Computed values

Nb3W5 in Im-3m by r²SCAN, from the optical spectrum -> free-carrier plasma energy 7.58 eV
Al2SeS2 in I41md, no. 109 by DD-RSH-CAM with spin-orbit coupling -> calculated band gap 4.61 eV
PrRhBr in P-3m1, no. 164 by r²SCAN -> ρ_calc 6.18 g/cm3, energy above the lowest-energy combination of other phases -13 meV per atom, D(E_F) 0.11 per eV per atom
LiY4Mg3 in R-3m by r²SCAN -> elastic shear modulus 21 GPa, Young's modulus 55 GPa
Sc6Fe2Tl in Immm, no. 71 by r²SCAN -> formation energy -0.14 eV/atom
ordered CdSn0.5Si0.5P2 in I-4, no. 82 by HSE06 -> formation energy -0.21 eV/atom
MoPd7 in P4/mmm, no. 123 by r²SCAN (remark: the magnetic order is undecided) -> site magnetic moment (max.) 0.33 μ_B, net magnetization 0.00 T, spin polarization ratio at the Fermi energy (absolute value) 0.00 %, magnetic energy difference ΔE = E_other − E_FM (lowest-energy other order) -1.1 meV per magnetic atom
Sn3Te4 in R-3m, no. 166 by r²SCAN+rVV10 -> elastic shear modulus 9 GPa, Young's modulus 24 GPa
Sr2PtSi3 in P6/mmm, no. 191 by r²SCAN, from the optical spectrum -> free-carrier plasma energy 3.14 eV
SrGa2Te4 in Cccm by r²SCAN -> mean atomic volume 33.8 A^3/atom; vs measured: volume = 32.54 Å³/atom (diffraction)
ordered Mg0.5Cd0.5Te0.75Se0.25 in C2, no. 5, (101) facet by r²SCAN+rVV10 -> ionization energy 5.94 eV
Li2CdTiO4 in P2/c by HSEsol -> formation energy -2.34 eV/atom
CuGaGeTe4 in I-4, no. 82 by r²SCAN -> formation energy -0.23 eV/atom
gamma-Na2ZrF6 by PBE0 -> total magnetic moment per atom 0.00 μB per atom
ordered Hf0.125Zr0.875 in Immm, no. 71 by r²SCAN -> formation energy 0.03 eV/atom
Ca5In2Sb6 in Pbam, no. 55 by AMSET without the carriers' screening of phonons (r²SCAN's bands fitted to HSE06's, with spin-orbit coupling) -> AMSET-calculated electron mobility μ_e at 600 K 41 cm²/Vs, AMSET power factor at 600 K and optimal electron doping 10.6 μW/(cm K²), Seebeck coefficient calculated with AMSET at 600 K and an electron concentration of 10¹⁹ cm⁻³ -340 uV/K, maximum n-type thermoelectric figure of merit at 600 K for an assumed κ_L 0.52, electron mobility μ_e at 600 K along the second-highest-mobility axis (AMSET) 45 cm²/Vs, polar optical phonon scattering rate of electrons in the pure crystal at 600 K 89.4 per ps
Fe3Al2Si3 in P-1, no. 2 by phonons at Γ and the response to a field (r²SCAN) -> ε_static as supplied to AMSET 44.2, effective polar optical phonon energy ħω_po 49 meV
chalcopyrite CuGaS2 in I-42d, no. 122, temperature: 300 by HSE06 -> lattice contribution to the thermal conductivity at 300 K, maximum over all directions (Boltzmann transport, HSE06) 10.15 W/(m K), average isotopically pure lattice thermal conductivity at 300 K (BTE, HSE06) 9.47 W/(m K), 4-phonon scattering normalised by total scattering for heat-transporting modes at 300 K (phonon Boltzmann equation, HSE06 hybrid DFT) 13.7 %, phonon MFP at 50% of cumulative κ_L at 300 K from the HSE06 Boltzmann transport equation 190.8 nm, aa component of the lattice thermal conductivity tensor at 300 K (phonon Boltzmann equation, DFT-HSE06) 9.05 W/(m K), lattice thermal conductivity along the b axis at 300 K from the Boltzmann transport equation with HSE06 9.05 W/(m K); vs measured: thermal conductivity = 9.3 W/(m K) (295 K)
TbHTe in P-6m2, no. 187, carriers: holes, per-atom: 0.1 by r²SCAN -> r2SCAN superconducting transition temperature at a doping of 0.1 holes per atom 7.5 K, superconducting critical temperature T_c at a hole doping of 0.1 per atom (anisotropic theory, r2SCAN) 7.7 K, e-ph coupling parameter for 0.1 doped holes per atom using the r²SCAN functional 0.79, logarithmic average frequency of the Eliashberg function α²F(ω) from r2SCAN with 0.1 doped holes per atom 17.3 meV
MgSb2O6 in P42/mnm, no. 136 by an independent-particle absorption spectrum (r²SCAN, shifted to HSE06's gap) -> calculated energy of the absorption threshold above the fundamental gap 0.77 eV, birefringence at a wavelength of 589 nm 0.080, optical constant n at 589 nm 1.92; vs measured: refractive index = 1.885 (bystromite, at 589 nm)
SrCa2CdO4 in Cmmm, no. 65 by r²SCAN -> largest principal value of the r2SCAN BTE lattice thermal conductivity tensor at 300 K 9.04 W/(m K)
LiTi4O8 in Cm, no. 8, double counting: fixed, kelvin: 600 by r²SCAN+DMFT at 600 K with a fixed double counting -> magnetic-ion PDOS normalized to the total DOS at the poorer DMFT gap edge (0 when the gap is absent or determined by a wide band) 0.00 %
Y2Co15Al2 in R-3m, no. 166 by r²SCAN -> mean atomic volume 12.9 A^3/atom
K2Pb2Ge2O7 in P-3, no. 147 by HSE06 -> calculated minimum vertical gap between the valence and conduction bands 4.36 eV